Relaxed structures from a DFT study of interstitial Cr in Sb2Se3 (Pnma)

They can include metastable forms and reference structures, such as a clean host or a free molecule. Learned potentials proposed many of the starting structures, and made any amorphous part.

A periodic cell (CrSb24Se36, charge +4, atomic moments summing to 2 μB), relaxed in r2SCAN+rVV10:
61
Lattice="0 0 -11.609 0 -11.9659 0 -12.0115 0 0" pbc="T T T"
Sb -4.305 -4.995 -11.24
Sb -4.395 -9.046 -11.096
Sb -4.415 -0.964 -11.109
Se -10.477 -4.996 -10.879
Se -10.316 -0.79 -10.872
Se -10.294 -9.228 -10.842
Se -6.758 -5.014 -10.266
Cr -8.51 -10.998 -10.099
Sb -0.055 -10.979 -10.063
Se -6.822 -9.046 -9.974
Se -6.82 -0.969 -9.959
Sb -11.597 -3.011 -9.458
Sb -11.6 -6.957 -9.437
Se -3.583 -7.01 -9.417
Se -3.591 -2.998 -9.421
Se -3.447 -10.986 -9.343
Se -9.398 -6.996 -7.98
Se -9.41 -2.951 -7.99
Se -9.339 -10.96 -7.815
Sb -5.599 -10.964 -7.709
Sb -5.669 -6.94 -7.695
Sb -5.678 -3.022 -7.684
Se -0.527 -4.98 -7.504
Se -0.587 -8.936 -7.223
Se -0.599 -0.988 -7.224
Se -4.437 -8.889 -6.385
Se -4.415 -4.977 -6.409
Se -4.438 -1.056 -6.391
Sb -10.178 -4.963 -6.32
Sb -10.279 -8.85 -6.052
Sb -10.279 -1.072 -6.068
Sb -1.672 -10.923 -5.479
Se -7.502 -11.024 -5.345
Sb -1.757 -6.947 -5.257
Sb -1.765 -2.916 -5.283
Se -7.53 -6.957 -5.172
Se -7.539 -3.096 -5.172
Se -11.378 -10.946 -4.28
Se -11.346 -6.915 -4.258
Se -11.367 -3.004 -4.261
Sb -6.323 -8.98 -3.947
Sb -6.331 -1.064 -3.948
Sb -6.309 -5.024 -3.755
Se -2.469 -8.936 -3.55
Se -2.488 -0.97 -3.556
Se -2.474 -4.954 -3.465
Se -8.654 -8.964 -2.492
Se -8.654 -1.055 -2.489
Se -8.574 -5.014 -2.272
Sb -0.288 -8.84 -2.073
Sb -0.291 -1.039 -2.1
Sb -0.352 -4.931 -1.802
Se -5.371 -10.992 -1.664
Se -5.436 -7.067 -1.533
Se -5.432 -2.946 -1.519
Sb -7.848 -10.995 -1.096
Se -1.538 -10.916 -0.729
Sb -7.803 -6.963 -0.468
Se -1.481 -6.98 -0.541
Sb -7.812 -3.094 -0.472
Se -1.477 -2.871 -0.547

A periodic cell (CrSb24Se36, charge +2, net moment 4 μB), relaxed in HSE06:
61
Lattice="0 0 -11.609 0 -11.9659 0 -12.0115 0 0" pbc="T T T"
Sb -4.319 -5.105 -11.284
Sb -4.432 -9.109 -11.124
Sb -4.272 -1.096 -11.135
Se -10.534 -8.99 -10.942
Se -10.499 -4.985 -10.91
Se -10.358 -0.782 -10.879
Se -6.717 -5.039 -10.238
Cr -8.436 -11.127 -10.108
Se -6.618 -1.143 -10.053
Se -6.804 -9.064 -10.007
Sb -11.752 -10.91 -9.569
Sb -11.659 -6.955 -9.576
Se -3.485 -11.027 -9.373
Se -3.608 -7.062 -9.449
Se -3.505 -3.081 -9.435
Sb -11.558 -2.996 -9.445
Se -9.528 -6.973 -8.005
Se -9.433 -2.918 -7.958
Se -9.656 -10.899 -7.926
Sb -5.594 -11.001 -7.773
Sb -5.588 -3.03 -7.79
Sb -5.657 -6.967 -7.749
Se -0.573 -4.867 -7.39
Se -0.647 -8.905 -7.217
Se -0.628 -0.964 -7.207
Se -4.479 -8.942 -6.451
Se -4.422 -5.016 -6.442
Se -4.444 -1.047 -6.438
Sb -10.251 -4.958 -6.283
Sb -10.335 -8.796 -6.098
Sb -10.326 -1.035 -6.057
Sb -1.715 -10.906 -5.398
Se -7.483 -11.042 -5.277
Sb -1.772 -6.933 -5.275
Sb -1.753 -2.941 -5.341
Se -7.549 -7.008 -5.205
Se -7.531 -3.105 -5.189
Se -11.412 -10.919 -4.281
Se -11.377 -6.876 -4.325
Se -11.389 -2.968 -4.312
Sb -6.336 -9.021 -3.975
Sb -6.336 -1.079 -3.948
Sb -6.386 -5.05 -3.802
Se -2.508 -8.89 -3.572
Se -2.507 -0.966 -3.59
Se -2.484 -4.926 -3.521
Se -8.591 -8.972 -2.468
Se -8.586 -1.083 -2.465
Se -8.54 -5.023 -2.233
Sb -0.405 -0.912 -2.029
Sb -0.399 -8.894 -1.932
Sb -0.403 -4.904 -1.872
Se -5.337 -11.019 -1.678
Se -5.444 -7.075 -1.477
Se -5.405 -3.016 -1.507
Sb -7.787 -11.016 -1.101
Se -1.574 -10.882 -0.662
Se -1.569 -6.894 -0.575
Se -1.491 -2.869 -0.572
Sb -7.806 -6.974 -0.46
Sb -7.721 -3.077 -0.404

A periodic cell (CrSb24Se36, charge -2, atomic moments summing to 3.3 μB), relaxed in r2SCAN+rVV10:
61
Lattice="0 0 -11.609 0 -11.9659 0 -12.0115 0 0" pbc="T T T"
Se -10.267 -1.495 -11.473
Sb -4.271 -4.946 -11.17
Se -10.354 -8.905 -11.15
Sb -4.286 -8.903 -11.146
Se -10.453 -5.139 -11.071
Sb -4.23 -0.938 -11.089
Cr -10.058 -11.256 -10.351
Se -6.694 -8.903 -10.124
Se -6.633 -4.954 -10.058
Se -6.658 -0.981 -10.112
Sb -0.132 -2.599 -10.033
Sb -11.637 -7.052 -9.811
Sb -0.616 -11.655 -9.693
Se -3.679 -10.879 -9.283
Se -3.47 -6.948 -9.329
Se -3.466 -2.937 -9.314
Se -9.491 -6.982 -8.073
Se -9.581 -2.956 -8.095
Se -9.368 -11.012 -7.989
Sb -5.858 -10.862 -7.7
Sb -5.634 -6.875 -7.744
Sb -5.668 -2.916 -7.715
Se -0.628 -8.986 -7.214
Se -0.646 -4.999 -7.203
Se -0.573 -1.003 -7.074
Se -4.471 -0.862 -6.463
Se -4.483 -8.914 -6.423
Sb -10.213 -4.943 -6.369
Se -4.427 -4.899 -6.4
Sb -10.234 -8.992 -6.275
Sb -10.099 -1.068 -6.283
Sb -1.698 -10.945 -5.348
Sb -1.672 -6.976 -5.346
Sb -1.716 -3.093 -5.27
Se -7.456 -10.957 -5.073
Se -7.485 -6.978 -5.137
Se -7.408 -2.968 -5.137
Se -11.35 -10.93 -4.213
Se -11.338 -6.994 -4.212
Se -11.342 -3.015 -4.207
Sb -6.242 -8.935 -3.796
Sb -6.153 -1 -3.821
Sb -6.302 -5.002 -3.714
Se -2.515 -1.008 -3.551
Se -2.499 -8.967 -3.488
Se -2.456 -5.009 -3.467
Se -8.464 -8.936 -2.271
Se -8.539 -4.937 -2.283
Se -8.359 -0.981 -2.299
Sb -0.249 -0.965 -2.176
Sb -0.279 -8.942 -2.014
Sb -0.188 -5.045 -1.902
Se -5.27 -10.92 -1.498
Se -5.376 -6.91 -1.461
Se -5.219 -2.952 -1.527
Se -1.506 -11.002 -0.657
Se -1.555 -2.943 -0.702
Se -1.518 -6.969 -0.585
Sb -7.708 -10.925 -0.506
Sb -7.675 -2.951 -0.459
Sb -7.871 -6.939 -0.408
